Calculations on cuprous mercuric iodide in P-42m, #111 with PBEsol+D3(BJ) (remark: doubtful: it includes the strain energy of another functional's geometry) yield a formation energy per atom of -0.46 eV atom⁻¹.
As measured, unstrained Pt (Fm-3m) has a resistivity of 10 μΩ cm (293 K, wire). With DFT-PBEsol, we obtain for platinum in Fm-3m, #225 (-1.5% biaxial strain in the (001) plane) an intrinsic resistivity at 300 K of 7.8 micro-ohm cm.
Calculations on B2AsSb in R3m (+3% biaxial strain in the (11-20) plane) with PET-MAD-S 1.6 (machine-learned potential) yield a strain energy Es of 24.12 meV/atom and an avg. in-plane stress (+ = tension) of 7.671 GPa.
Calculations on sphalerite (zinc(II) sulfide) (+0.5% uniaxial strain along [111]) with PET-MAD-S 1.6 (machine-learned potential) yield a strain energy Es of 0.168 meV/atom and a uniaxial tensile stress (negative in compression) of 0.570 GPa.
In the lab, ZnGeP2 (I-42d) shows a band gap of 2.0 eV (single crystal, absorption edge and electroreflectance). With HSE06@PBE, we obtain for chalcopyrite ZGP a calculated band gap Eg of 1.89 eV.
With PET-OMAD-S (machine-learned potential), we obtain for LiKS in P4/nmm, #129 an incompressibility of 29 GPa.
With DFT-PBEsol, we obtain for Zn₂CdSSe₂ in I-4m2, #119 a volumetric mass density of 5.198 g/cm³, a mean distance to the closest neighbouring atom of 2.428 angstrom, a lattice parameter a of 4.006 angstrom, a lattice parameter c of 17.25 angstrom and a mean Cd-site bond distance (CN = 4) of 2.609 angstrom.
Calculations on NaCl-type scandium monoselenide with DFT (r2SCAN) yield an electronic DOS in a window of about ±0.2 eV centered on the Fermi energy of 0.606 states/eV per atom and an average Fermi velocity of 6.616 10⁵ m/s.
Calculations on WC-type molybdenum phosphide (at 8 GPa) with DFT (LDA) yield an electronic DOS in a window of about ±0.2 eV centered on the Fermi energy of 0.349 states/eV per atom and an average Fermi velocity of 6.813 10⁵ m/s.
Calculations on PdAgSn2 in P-3m1 with PET-OMat-S (machine-learned potential) yield a formation energy per atom of -0.24 eV atom⁻¹.
As measured, AuSc (Pm-3m) has a volume of 19.14 Å³/atom (diffraction). With SCAN, we obtain for AuSc in Pm-3m, #221 a volume of 19.0 Å^3/atom.
With DFT (LDA), we obtain for ZnCdMgTe₃ in P3m1, #156 a me* of 0.09 mₑ.
Calculations on Al₃Ag in Pm-3m, #221 with DFT (LDA) yield an electronic DOS in a window of about ±0.2 eV centered on the Fermi energy of 0.338 states/eV per atom and an average Fermi velocity of 12.93 10⁵ m/s.
Measurements on K3Bi (Fm-3m) find a = 8.805 Å (powder X-ray diffraction). Measurements on K3Bi (hexagonal, P63/mmc) find a density of 2.98 g/cm³ (calculated (X-ray) density). With DFT-PBEsol, we obtain for cubic K3Bi in Fm-3m a volumetric mass density of 3.471 g/cm³, a mean distance to the closest neighbouring atom of 3.701 angstrom, a lattice parameter a of 8.547 angstrom and a mean K-site bond distance (CN = 8) of 3.701 angstrom.
Calculations on LaH3 in Fm-3m with DFT (LDA) yield an electronic DOS in a window of about ±0.2 eV centered on the Fermi energy of 0.037 states/eV per atom.
When BN (F-43m) is measured, the electron mobility is 825 cm²/(V s) (295 K, Hall mobility, Hall effect). When BN (cubic, F-43m) is measured, the electron mobility is 200 cm²/(V s) (300 K) and the hole mobility is 500 cm²/(V s) (300 K, p-type, acceptor concentration 5e18 cm-3). Calculations on w-boron nitride in P6₃mc, #186 with PBEsol on HSE06 bands+SOC yield an orientation-averaged electron mobility at 300 K of 2474 cm2/V·s, an electron mobility in the ab plane at 300 K of 2263 cm2/V·s, a 300 K electron mobility along the crystallographic c-axis of 2896 cm2/V·s, an average electron mobility in the strained plane at 300 K of 2579 cm2/V·s, a mobility of electrons along the normal to the strained plane at T = 300 K of 2263 cm2/V·s and a μp at 300 K (isotropic average) of 488.9 cm2/V·s.